Simulation summary

[rev-vdW-DF2] Bi2O2(C4O4) (P-1, triclinic), ISPIN = 1: average volume per atom = 13 Å³/atom
[r2SCAN] ScMg8 (Cmcm, orthorhombic): average volume per atom = 23 Å³/atom
[r2SCAN+rVV10] ordered InSb0.75P0.25 (Pmm2, orthorhombic): average volume per atom = 32 Å³/atom
[r2SCAN] LiAuO2 (I4122, tetragonal): average volume per atom = 12 Å³/atom
[r2SCAN+rVV10] Bi3AsSe2 (C2/c, monoclinic): average volume per atom = 27 Å³/atom
[HSE06] P2Te2O9 (Cc, monoclinic): average volume per atom = 13 Å³/atom; vs observed: volume = 13.21 Å³/atom (298 K, diffraction)
[r2SCAN] ThAuSi (P-6m2, hexagonal): average volume per atom = 22 Å³/atom; vs observed: volume = 21.81 Å³/atom (diffraction)
[r2SCAN] Dy2NiAs2 (P63/mmc, hexagonal): average volume per atom = 20 Å³/atom
[r2SCAN] ZnInON (Pca21, orthorhombic): average volume per atom = 14 Å³/atom
[r2SCAN] cubic holmium(III) oxide: average volume per atom = 15 Å³/atom; vs observed: volume = 14.80 Å³/atom (diffraction)
[HSE06] Rb2NaMoCl6 (Fm-3m): average volume per atom = 28 Å³/atom
[r2SCANh] barium tetratitanate (BaTi4O9) (Pmmn, orthorhombic): average volume per atom = 12 Å³/atom
[r2SCAN] PaPt3 (P63/mmc): average volume per atom = 18 Å³/atom
[r2SCAN] Y3In5O12 (Ia-3d, cubic): average volume per atom = 14 Å³/atom
[r2SCAN] TiTaN (P3m1): average volume per atom = 13 Å³/atom
[r2SCAN] Hf2Se3 (Cc, monoclinic): average volume per atom = 22 Å³/atom
[r2SCAN] ordered Hf0.5Ti0.5O2 (P2/c, monoclinic), ISPIN = 1: average volume per atom = 11 Å³/atom
[r2SCAN+rVV10] La3AgSnSe7 (P63, hexagonal): average volume per atom = 27 Å³/atom
[r2SCAN] Pd2In3 (P-3m1, trigonal): average volume per atom = 20 Å³/atom
[r2SCAN] Sc5Sb4S (I4/m, tetragonal): average volume per atom = 24 Å³/atom
[HSE06+D3] kochkarite (PbBi4Te7) (P-3m1, trigonal): average volume per atom = 32 Å³/atom
[r2SCAN] CuMn2S4 (Fd-3m): average volume per atom = 17 Å³/atom
[r2SCAN] andalusite-type Al2GeO5: average volume per atom = 11 Å³/atom
[r2SCAN] Sc2OsIr (Fm-3m): average volume per atom = 16 Å³/atom